{"formula": "Sn2Ge13Si", "sg": "P3m1", "xc": "HSE", "calculated band gap [eV]": 0.00}
{"formula": "vacancy-ordered double perovskite PtRb2Cl6", "case": "+1% biaxial strain parallel to (001)", "xc": "CHGNet 0.3.0 (machine-learned potential)", "volume [Å³ per atom]": 29.5, "observed": "unstrained PtRb2Cl6 (Fm-3m): volume = 26.82 Å³/atom (diffraction)"}
{"formula": "Cu6ZrY2", "sg": "P6/mmm, No. 191", "xc": "GGA-PBEsol", "lowest optical phonon at the zone centre (negative if imaginary) [cm⁻¹]": 98.25}
{"formula": "Ru4MnGe3", "sg": "I4/mmm, No. 139", "xc": "HSE", "formation energy [eV per atom]": -0.41}
{"formula": "CBr4N2S3", "sg": "Pna21, No. 33", "case": "under 3 GPa", "xc": "optB88-vdW", "hole mass (harmonic mean over directions) [m_e]": 2.179}
{"formula": "AlFe2Ta", "sg": "P4/mmm, No. 123", "xc": "PET-OMat-S (machine-learned potential)", "volume [Å³ per atom]": 13.0}
{"formula": "CdCN2", "sg": "P63/mmc, No. 194", "xc": "LAK", "remark": "doubtful", "mean electron effective mass [electron masses]": 0.63}
{"formula": "VNa2CsO4", "sg": "I-42m, No. 121", "xc": "DD-r²SCANH", "calculated smallest direct gap [eV]": 7.306}